Simulation summary

tetragonal Ac2MgSiN4 (space group I-4) was studied in r2SCAN+rVV10, where its volume equals 15 Å³ per atom. hexagonal Laves phase PrOs2 was studied in r2SCAN+rVV10, where its volume equals 19 Å³ per atom. In the lab, PrOs2 (Fd-3m) shows a volume of 18.75 Å³/atom (diffraction). trigonal ScGa3Al2 (space group P-3m1) was studied in r2SCAN meta-GGA, where its volume equals 17 Å³ per atom. monoclinic RbZn7Sc15HfO32 (space group Cm) was studied in r2SCANh, where its volume equals 12 Å³ per atom. Within r2SCAN+rVV10, rhombohedral Tm5Te8 (space group R-3m) is found to have a volume of 33 Å³ per atom. Within r2SCAN meta-GGA, Cu2SiS3 (space group Cmc21) is found to have a volume of 17 Å³ per atom. WNi2 (space group Immm) (no spin) was studied in r2SCAN meta-GGA, where its volume equals 12 Å³ per atom. Within r2SCAN meta-GGA, Ir2O3 (space group R-3c) is found to have a volume of 11 Å³ per atom. Within r2SCAN meta-GGA, Rb7AgCrMo7Sb8O48 (space group Cm) is found to have a volume of 15 Å³ per atom. TiO2 (space group C2/m) was studied in r2SCAN meta-GGA, where its volume equals 13 Å³ per atom. Experiment gives TiO2 (P42/mnm) a volume of 10.39 Å³/atom (300 K, diffraction). Hf3Sb2 (space group I4/mmm) was studied in r2SCAN meta-GGA, where its volume equals 23 Å³ per atom. orthorhombic ordered BeSe0.5S0.5 (space group Pna21) was studied in HSE06 hybrid DFT, where its volume equals 16 Å³ per atom.